Calculated properties

| Formula | Symmetry | System | Functional | Remark | Result | experimental value |
|---|---|---|---|---|---|---|
| 1T'-tantalum(IV) telluride | - | -0.5% biaxial strain in the (001) plane | rev-vdW-DF2 | - | density of states within about 0.2 eV of the Fermi energy 0.370 states/eV per atom; total energy per atom referenced to zero strain 0.436 meV per atom; mean biaxial stress (tension positive) -0.536 GPa | - |
| TiCu | R-3m | - | PBE | - | density of states within about 0.2 eV of the Fermi energy 1.236 states/eV per atom; average vF 3.215 10⁵ m/s | - |
| monoclinic Ni2Pt3Cu5 | P2/m | - | LDA | doubtful | density of states within about 0.2 eV of the Fermi energy 1.012 states/eV per atom | - |
| cubic NiPdSi | F-43m | - | PBEsol | - | density of states within about 0.2 eV of the Fermi energy 0.584 states/eV per atom; average vF 6.938 10⁵ m/s | - |
| monoclinic Ni5PtFe4 | P2/m | -3% biaxial strain in the (100) plane | PBE | - | density of states within about 0.2 eV of the Fermi energy 0.795 states/eV per atom; DOS spin polarization near EF -44.18 %; maximum site-projected spin moment 2.659 μB | - |
| columbium | - | - | r2SCAN | - | density of states within about 0.2 eV of the Fermi energy 1.464 states/eV per atom; average vF 5.790 10⁵ m/s; directionally averaged bare plasma frequency 9.261 eV; direction-averaged resistivity scaling figure of merit (ρ0λ) 3.970 10⁻¹⁶ Ω m² | plasma energy = 7.21 eV (from infrared Drude fit, optical), product of resistivity and mean free path = 3.72 10⁻¹⁶ Ω m² (the material constant of Mayadas et al.) |
| elemental rhodium | - | - | PBE | - | density of states within about 0.2 eV of the Fermi energy 1.371 states/eV per atom; average vF 5.839 10⁵ m/s; G_VRH 153.4 GPa; Young's modulus E in the Hill approximation 384.3 GPa; single-crystal elastic constant C11 412.5 GPa; single-crystal elastic constant C12 181.6 GPa | shear modulus = 153 GPa, Young's modulus = 378.93 GPa (A1), C11 = 413 GPa (fcc, 300 K), C12 = 194 GPa (fcc, 300 K) |
| Mo3TiN4 | R-3m | - | LDA | - | density of states within about 0.2 eV of the Fermi energy 0.537 states/eV per atom | - |
| copper | - | - | revPBE | - | density of states within about 0.2 eV of the Fermi energy 0.309 states/eV per atom; average vF 10.82 10⁵ m/s; G_VRH 47.59 GPa; Young's modulus E in the Hill approximation 126.9 GPa; single-crystal elastic constant C11 160.2 GPa; single-crystal elastic constant C12 110.6 GPa | shear modulus = 46 GPa (99.90% pure), Young's modulus = 117 GPa (fcc), C11 = 168.4 GPa (single crystal, 300 K), C12 = 121.4 GPa (A1, single crystal, 298 K, adiabatic) |
| Mo4SSeTe6 | - | two-dimensional (2D) nanosheet | PBE+D3(BJ) | - | density of states within about 0.2 eV of the Fermi energy 0.326 states/eV per atom | - |
| trigonal TiZrHfS6 | P3m1 | - | r2SCAN | - | density of states within about 0.2 eV of the Fermi energy 0.280 states/eV per atom | - |
| monoclinic NiRuGe2 | P2_1/m | -1.2% biaxial strain in the (001) plane | PBE | - | density of states within about 0.2 eV of the Fermi energy 0.400 states/eV per atom | - |
| trigonal ReTaS2Se2 | P3m1 | - | PBEsol | - | density of states within about 0.2 eV of the Fermi energy 0.778 states/eV per atom; maximum site-projected spin moment 0.010 μB | - |
| Pt3Pd3GeSi2 | P-62m | +3.6% biaxial strain in the (0001) plane, other dimensions held | r2SCAN | - | density of states within about 0.2 eV of the Fermi energy 0.192 states/eV per atom; total energy per atom referenced to zero strain 48.58 meV per atom; mean biaxial stress (tension positive) 13.00 GPa | - |
| hcp Re | P63/mmc | +2% biaxial strain in the (11-20) plane | LDA | - | density of states within about 0.2 eV of the Fermi energy 0.830 states/eV per atom | - |
| tetragonal CrHfN2 | P4/mmm | - | r2SCAN | - | density of states within about 0.2 eV of the Fermi energy 0.314 states/eV per atom; average vF 6.055 10⁵ m/s; DOS spin polarization near EF 40.01 %; maximum site-projected spin moment 3.068 μB | - |
| hexagonal Co6TaW | P-6m2 | at 20 GPa | LAK | - | density of states within about 0.2 eV of the Fermi energy 0.805 states/eV per atom | - |
| CaF2-type Ga2Pt | - | +0.8% biaxial strain in the (001) plane | r2SCAN | - | density of states within about 0.2 eV of the Fermi energy 0.358 states/eV per atom; average vF 11.23 10⁵ m/s; total energy per atom referenced to zero strain 0.596 meV per atom; mean biaxial stress (tension positive) 0.670 GPa | - |
| hexagonal Ru2B3 | P6_3/mmc | - | TPSS | - | density of states within about 0.2 eV of the Fermi energy 0.205 states/eV per atom | - |
| cubic BiIn3 | Fm-3m | - | PBE+D3(BJ) | - | density of states within about 0.2 eV of the Fermi energy 0.548 states/eV per atom | - |
| tetragonal ordered Hf0.5Zr0.5C | P4/mmm | - | PBEsol | - | density of states within about 0.2 eV of the Fermi energy 0.144 states/eV per atom | - |
| tetragonal MnNb2B2 | P4/mbm | - | PBE | - | density of states within about 0.2 eV of the Fermi energy 0.524 states/eV per atom; DOS spin polarization near EF 30.63 %; maximum site-projected spin moment 0.444 μB | - |
| orthorhombic NiIrSi2 | Pmn2_1 | - | RPBE | - | density of states within about 0.2 eV of the Fermi energy 0.179 states/eV per atom | - |
| cubic zirconium(II) chloride | Fm-3m | - | PBE | - | density of states within about 0.2 eV of the Fermi energy 1.720 states/eV per atom; average vF 1.568 10⁵ m/s | - |
| rock-salt columbium carbide | Fm-3m | - | revPBE | - | density of states within about 0.2 eV of the Fermi energy 0.377 states/eV per atom; average vF 7.949 10⁵ m/s; G_VRH 200.5 GPa; Young's modulus E in the Hill approximation 491.4 GPa; single-crystal elastic constant C11 650.4 GPa; single-crystal elastic constant C12 122.1 GPa | shear modulus = 167 GPa (average shear modulus), Young's modulus = 580 GPa, C11 = 620 GPa (rock salt, single crystal), C12 = 200 GPa (rock salt, single crystal) |
| tetragonal CuNi6Co | P4/mmm | +0.8% uniaxial strain along [001] | optB88-vdW | - | density of states within about 0.2 eV of the Fermi energy 1.176 states/eV per atom; DOS spin polarization near EF -71.49 %; maximum site-projected spin moment 1.670 μB | - |
| hexagonal Al2CuSiO6 | P-6m2 | at 3 GPa | PBE | - | density of states within about 0.2 eV of the Fermi energy 0.164 states/eV per atom | - |
| Au3Ga3Bi2 | Pmm2 | on the lattice of Au3Ga3Sb2 | revTPSS | - | density of states within about 0.2 eV of the Fermi energy 0.401 states/eV per atom | - |
| tetragonal NiY2SiO6 | P4/mmm | on the lattice of La2NiSiO6 | PBE | - | density of states within about 0.2 eV of the Fermi energy 0.173 states/eV per atom; DOS spin polarization near EF -43.34 %; maximum site-projected spin moment 0.535 μB | - |
| Ti3Zr2N5 | R-3m | - | revPBE | - | density of states within about 0.2 eV of the Fermi energy 0.380 states/eV per atom | - |
| orthorhombic Sn2Ni2Cu3Ag | Amm2 | at 4 GPa | LDA | - | density of states within about 0.2 eV of the Fermi energy 0.414 states/eV per atom | - |
| tetragonal Ag2RhRu | P4/mmm | - | PBEsol | - | density of states within about 0.2 eV of the Fermi energy 1.662 states/eV per atom; average vF 2.518 10⁵ m/s | - |